First-principles data

compound  space group  system  functional  remark  calculated electronic band gap [eV]  measured
ScInCr2O8  P-3m1, No. 164  -  HSE06  -  3.0  -
(010) barium zincate surface  Pna21, No. 33  3.7 Å film  HSE12  -  3.8  -
LiAgHgSiSe4  Pc  -  WC  -  0.7  -
Hf2ZrTiTe8  C2/m, No. 12  sheet, 2 layers  HSE03  -  0.0  -
(001) orthorhombic perovskite YbVO3 surface  -  10.3 Å film  HSE06  -  0.0  -
Ga2AsSb  P21, No. 4  -  r2SCAN+D3(BJ)  -  0.0  GaAs0.5Sb0.5 (alloy, F-43m): band gap 0.81 eV
YPdAs  Pnma, No. 62  -  BLYP  -  0.0  -
Ga2Al3BAs6  Cm, No. 8  -  PBEsol  -  0.5  -
HfTaNb  P3m1, No. 156  -  HSE06  -  0.0  -
(110) Sc4PdIn3 surface  P4/mmm, No. 123  9.3 Å film  PBEsol  -  0.0  -
K6O2Se  P-31m  (11-20) surface, 6.9 Å film  HISS+SOC  -  2.1  -
MgCdZnTe3  Cm, No. 8  -  HISS+SOC  -  2.3  -
V3B4  C2/m  -  BEEF-vdW  -  0.0  -
V5Pd  C2/m, No. 12  -  HISS  -  0.0  -
SrLaCuS3  Cmcm, No. 63  -  WC  -  1.4  SrLaCuS3 (alloy, Pnma): band gap 1.86 eV (diffuse reflectance)
Pt5PdTe6S6  Cm, No. 8  -  HSE06+D3(BJ)  -  0.0  -
(11-20) Mn3Fe3Co surface  R3m, No. 160  3.6 Å film  r2SCAN  not the ground state  0.0  -
CaCuBi  P63mc  (10-10) surface, 8.0 Å film  PBEsol  -  0.0  -
Fe3CoNi  -  (11-20) film, about 7 Å thick  HSE06  not the ground state  0.0  -
MoAlSb  I4mm, No. 107  -  r2SCAN  -  0.0  -
MgIn2As2  -  (10-10) film, about 10 Å thick (on the ordered crystal's own axes), with Al for the outermost In  HSE06  -  0.0  -
GdInO3  Pnma  (100) surface, 8.8 Å film  HSE06  -  3.2  -
Na4NpO5  I4/m, No. 87  -  HSE06  -  4.1  -
(110) IrRh surface  Pmmn, No. 59  4.4 Å film  HSE06  -  0.0  -
(11-20) Pd2In3 surface  P-3m1, No. 164  9.1 Å film  HSE06  -  0.0  -
Pd8AuIn2  Immm  (001) surface, 12.0 Å film  HSE06  -  0.0  -
Zr2PdPtIn4  P4/mmm  -  r2SCAN+SOC  -  0.0  -
(101) Zr4PtSi surface  P4/mcc, No. 124  4.2 Å film  HSE12  -  0.0  -
(11-20) SrLaPd2As2 surface  P-3m1, No. 164  4.3 Å film  PBEsol  -  0.0  -
(010) ScZr2Au6 surface  C2/m, No. 12  15.3 Å film  r2SCAN+SOC  -  0.0  -
(010) MgCd3HgTe5 surface  Cm, No. 8  4.6 Å film  WC  -  2.1  -
(010) Ga2AlP3 surface  Cc, No. 9  17.3 Å film  r2SCAN  -  1.4  -